Computed values

Formula  Space group  Case  measured  Theory  Result
wurtzite ZnO  P63mc  -  volume = 11.90 Å³/atom (298 K, diffraction)  DFT-LDA  volume 11.4 Å^3/atom
Pt$_7$Sb  Fm$\bar{3}$m, no. 225  -  -  DFT (PBEsol)  density ρ 19.72 g/cm³; ⟨d$_{NN}$⟩ 2.808 Å; a 7.943 Å; ⟨d$_{NN}$⟩ (Sb site, 12-fold coordination) 2.808 Å
3C-SiC  F-43m  +1% biaxial strain in the (110) plane  unstrained SiC (F-43m): volume = 10.35 Å³/atom (diffraction)  DFT (PBEsol)  volume 10.5 Å^3/atom
tetragonal ZrO$_2$  -  -  band gap = 5.8 eV (tetragonal)  HSE06@PBE  computed E$_{gap}$ 6.09 eV
SnSi3  P-4m2  -  -  r2SCAN meta-GGA  volume 23.4 Å^3/atom
MoRuCo$_2$  P4/mmm, no. 123  constrained to the TaRuCo$_2$ lattice  -  r2SCAN meta-GGA  electronic density of states near the Fermi level (within about 0.2 eV) 0.811 states/eV per atom; average band velocity magnitude at E$_F$ 3.321 10⁵ m/s; spin polarization P close to the Fermi level -35.24 %; maximum atom-resolved spin moment 1.046 Bohr magnetons
NaNCO  R3m  +2.4% biaxial strain in the (0001) plane  -  DFT (PBEsol)  single-crystal elastic constant C33 78.22 GPa; single-crystal elastic constant C44 1.98 GPa; energy relative to the unstrained structure 1.511 meV per atom; average in-plane stress (σ$_{xx}$ + σ$_{yy}$)/2 (tensile > 0) 0.850 GPa; VRH Poisson's ratio 0.377
rock-salt NaF  Fm-3m  -  Poisson's ratio = 0.24 (single crystal, 300 K, isotropic average of handbook single-crystal elastic constants), longitudinal speed of sound = 5.66 km/s (rock salt, polycrystal), transverse speed of sound = 3.323 km/s (NaCl structure, polycrystal, derived from elastic constants and density, VRH average), Debye temperature = 491 K  DFT (PBE)  VRH Poisson's ratio 0.231; polycrystalline longitudinal sound velocity 5.660 km s⁻¹; shear sound speed (polycrystalline) 3.347 km s⁻¹; Debye temperature from elastic constants 470.0 K
ScInN2  I-42d  -  -  rev-vdW-DF2  volume 15.3 Å^3/atom
ordered AlP$_{0.5}$Sb$_{0.5}$  R3m, no. 160  -  -  DFT (PBEsol)  VRH shear modulus G 34.69 GPa; Hill Young's modulus E$_H$ 88.50 GPa; single-crystal elastic constant C11 116.7 GPa; single-crystal elastic constant C12 40.71 GPa; single-crystal elastic constant C13 36.16 GPa
RuAl  P$\bar{6}$m2, no. 187  constrained to the RuCu lattice  -  DFT (PBEsol)  electronic density of states near the Fermi level (within about 0.2 eV) 0.723 states/eV per atom; average band velocity magnitude at E$_F$ 5.593 10⁵ m/s; free-carrier plasma energy averaged over all directions 8.320 eV; in-plane Drude plasma frequency 6.345 eV; Drude plasma energy ħω_p along the c axis 11.28 eV; direction-averaged ρλ 5.741 10⁻¹⁶ Ω m²
In$_2$GaAlAs$_4$  P$\bar{4}$2m, no. 111  -  -  PET-OMAD-S (machine-learned potential)  VRH shear modulus G 28.77 GPa; Hill Young's modulus E$_H$ 74.24 GPa; single-crystal elastic constant C11 83.52 GPa; single-crystal elastic constant C12 47.27 GPa; single-crystal elastic constant C13 46.07 GPa; single-crystal elastic constant C33 85.04 GPa